Computed values

Crystal, Symmetry, System, Functional, Remark, Enthalpy of formation [eV per atom], experiment
Eu3S4, I-43d, -, r²SCAN, -, -2.19, -
RbCuZrS₃, "Cmcm, No. 63", -, HSEsol, -, -1.47, -
OsO₄, "C2/c, No. 15", at the r2SCAN+rVV10 geometry, RPA, -, -0.88, "formation enthalpy = -394.1 kJ/mol (yellow, 298 K)"
chalcopyrite LiInTe₂, -, -, PBE0, -, -0.79, -
GdB₆, "Pm-3m, No. 221", -, vdW-DF3-opt2, -, -0.47, -
Rb₃Ta₂AsS₁₁, "Cc, No. 9", -, r2SCAN+D3, -, -1.00, -
bromargyrite (AgBr), -, -, OFR2, -, -0.35, formation enthalpy = -100.37 kJ/mol (298 K)
Cs3Cu2I5, Pnma, -, BLYP, it relaxed far from the starting structure, -1.08, -
cubic Laves phase YAl₂, -, -, revTPSS, -, -0.56, "formation enthalpy = -0.554 eV per atom (give or take 0.026, at 298 K, by high-temperature Calvet calorimetry)"
Tl₂Ba₂CaCu₂O₈, "I4/mmm, No. 139", -, revPBE+D3, -, -1.50, -
scheelite-type PbWO4, I41/a, -, "HSE06, corrected for spin-orbit coupling", -, -1.81, "formation enthalpy = -1121 kJ/mol, or -1.9369 eV/atom (298 K)"
hexagonal TiB₂, -, -, rev-vdW-DF2, -, -1.09, formation enthalpy = -72 kcal/mol (298 K)